compound, symmetry, system, method, result, experiment
AlZn2CaSi, Imm2, -, DFT (r2SCAN), lattice constant a 4.046 Å; lattice constant b 4.123 Å; lattice constant c 10.92 Å; density 4.116 g/cm³; mean distance to the nearest neighbour 2.602 Å, -
SnCdCu2S2Te2, Fmm2, at p = 1 GPa, DFT (r2SCAN), lattice constant a 8.306 Å; lattice constant b 8.331 Å; lattice constant c 11.58 Å; density 5.616 g/cm³; mean distance to the nearest neighbour 2.436 Å; shortest distance from Sn to its first shell of neighbours 2.485 Å, -
3R-InSe, -, at p = 4 GPa, r2SCAN+D3(BJ), lattice constant a 3.922 Å; lattice constant c 24.01 Å; density 6.038 g/cm³; mean distance to the nearest neighbour 2.605 Å; shortest distance from In to its first shell of neighbours 2.603 Å; longest distance from In to its first shell of neighbours 2.728 Å, "InSe (gamma polytype, rhombohedral, R3m) at ambient pressure: a = 4.002, c = 24.961 Å (X-ray diffraction); InSe (rhombohedral, R3m) at ambient pressure: density = 5.53 g/cm³"
GaIn4As3Sb2, R3m, at p = 6 GPa, DFT (r2SCAN), lattice constant a 4.249 Å; lattice constant c 52.45 Å; density 6.059 g/cm³; mean distance to the nearest neighbour 2.573 Å; shortest distance from As to its first shell of neighbours 2.528 Å; longest distance from As to its first shell of neighbours 2.589 Å, -
VAg2PO6, C2/m, at p = 6 GPa, DFT (r2SCAN), lattice constant a 11.92 Å; lattice constant b 6.189 Å; lattice constant c 6.170 Å; density 5.748 g/cm³; mean distance to the nearest neighbour 1.705 Å; shortest distance from P to its first shell of neighbours 1.520 Å, "VAg2PO6 (C2/m): a = 12.431, b = 6.298, c = 6.3 Å (single crystal, single-crystal X-ray diffraction, on the paper's own axes)"
ZnGeP2, P-4m2, +1% isotropic strain within the (001) plane, DFT (r2SCAN), lattice constant a 3.844 Å; lattice constant c 5.428 Å; density 4.140 g/cm³; mean distance to the nearest neighbour 2.347 Å; shortest distance from P to its first shell of neighbours 2.341 Å; longest distance from P to its first shell of neighbours 2.364 Å, "unstrained ZnGeP2 (chalcopyrite, I-42d): density = 4.17 g/cm³"
HfAlC2, P4/mmm, -1.2% uniaxial strain along [001], DFT (r2SCAN), lattice constant a 3.209 Å; lattice constant c 4.403 Å; density 8.403 g/cm³; mean distance to the nearest neighbour 2.202 Å; shortest distance from C to its first shell of neighbours 2.202 Å; longest distance from C to its first shell of neighbours 2.269 Å, -
Bi2O2Se, I4/mmm, -3% biaxial strain in the (110) plane, DFT-PBEsol, lattice constant a 3.853 Å; lattice constant c 11.79 Å; density 10.05 g/cm³; mean distance to the nearest neighbour 2.469 Å; shortest distance from O to its first shell of neighbours 2.298 Å; longest distance from O to its first shell of neighbours 2.298 Å, "unstrained Bi2O2Se (tetragonal layered, I4/mmm): a = 3.88, c = 12.16 Å"
GaAl3Sc4O12, P-1, -, DFT (r2SCAN), lattice constant a 4.949 Å; lattice constant b 5.254 Å; lattice constant c 7.280 Å; density 4.584 g/cm³; mean distance to the nearest neighbour 1.929 Å, -
VLa2MgO6, R-3, -, hybrid DFT (HSE06), lattice constant a 5.559 Å; lattice constant c 13.24 Å; density 6.312 g/cm³; mean distance to the nearest neighbour 2.029 Å, -
Au3Ti, I4/mmm, -, DFT (r2SCAN), lattice constant a 4.239 Å; lattice constant c 7.551 Å; density 15.63 g/cm³; mean distance to the nearest neighbour 2.839 Å, -
B2AsP, P-4m2, -, hybrid DFT (HSE06), lattice constant a 3.284 Å; lattice constant c 4.650 Å; density 4.222 g/cm³; mean distance to the nearest neighbour 1.996 Å; mean distance from B to its 4 nearest neighbours 2.012 Å, -
SnCoLa3, Pm-3m, -, DFT-PBEsol, lattice constant a 5.209 Å; density 6.983 g/cm³; mean distance to the nearest neighbour 2.820 Å, -
Zn3CdSe3Te, Cm, uniaxial strain ∥ [001]: -1.5%, hybrid DFT (HSE06), lattice constant a 15.56 Å; lattice constant b 4.188 Å; lattice constant c 7.141 Å; density 5.406 g/cm³; mean distance to the nearest neighbour 2.529 Å; shortest distance from Te to its first shell of neighbours 2.595 Å, -
Al6P5As, P-4m2, +0.8% uniaxial strain along [001], DFT (r2SCAN), lattice constant a 3.885 Å; lattice constant c 16.64 Å; density 2.591 g/cm³; mean distance to the nearest neighbour 2.382 Å; shortest distance from As to its first shell of neighbours 2.433 Å; longest distance from As to its first shell of neighbours 2.433 Å, -
Nb2TiBaO8, P-3m1, -, DFT (r2SCAN), lattice constant a 5.775 Å; lattice constant c 7.053 Å; density 4.067 g/cm³; mean distance to the nearest neighbour 1.922 Å; shortest distance from Ti to its first shell of neighbours 1.945 Å; longest distance from Ti to its first shell of neighbours 1.945 Å, -
TiS2, P63mc, -, r2SCAN+D3(BJ), lattice constant a 3.404 Å; lattice constant c 11.61 Å; density 3.192 g/cm³; mean distance to the nearest neighbour 2.415 Å, TiS2 (P-3m1): density = 3.28 g/cm³
TiNa2TeO6, R3, -, DFT (r2SCAN), lattice constant a 5.224 Å; lattice constant c 15.69 Å; density 4.264 g/cm³; mean distance to the nearest neighbour 1.994 Å; mean distance from Na to its 6 nearest neighbours 2.403 Å, -
MgSiO3, R32, at p = 6 GPa, DFT (r2SCAN), lattice constant a 4.795 Å; lattice constant c 12.68 Å; density 3.962 g/cm³; mean distance to the nearest neighbour 1.823 Å; shortest distance from Mg to its first shell of neighbours 1.918 Å; longest distance from Mg to its first shell of neighbours 2.136 Å, MgSiO3 (phase not stated) at ambient pressure: density = 3.18 g/cm³
AlIn3P2As2, Cm, -, hybrid DFT (HSE06), lattice constant a 13.80 Å; lattice constant b 4.160 Å; lattice constant c 7.230 Å; density 4.739 g/cm³; mean distance to the nearest neighbour 2.494 Å; β of the conventional cell 100.1 °, -
WTe2, R3m, -, r2SCAN+rVV10, lattice constant a 3.549 Å; lattice constant c 21.50 Å; density 9.329 g/cm³; mean distance to the nearest neighbour 2.726 Å; shortest distance from W to another atom 2.726 Å, WTe2 (Pmn21): density = 9.4 g/cm³
IrLa, C2/m, -, DFT (r2SCAN), lattice constant a 7.557 Å; lattice constant b 4.368 Å; lattice constant c 7.931 Å; density 8.874 g/cm³; mean distance to the nearest neighbour 2.819 Å; mean distance from Ir to its 3 nearest neighbours 2.521 Å, -
ScYLi2Se4, P2/m, -, DFT (r2SCAN), lattice constant a 6.839 Å; lattice constant b 3.963 Å; lattice constant c 6.865 Å; density 4.389 g/cm³; mean distance to the nearest neighbour 2.768 Å; β of the conventional cell 109.5 °, -
Rh3Ca2As, R-3m, -, DFT (r2SCAN), lattice constant a 5.523 Å; lattice constant c 11.92 Å; density 7.335 g/cm³; mean distance to the nearest neighbour 2.674 Å; shortest distance from Rh to its first shell of neighbours 2.548 Å; longest distance from Rh to its first shell of neighbours 3.152 Å, -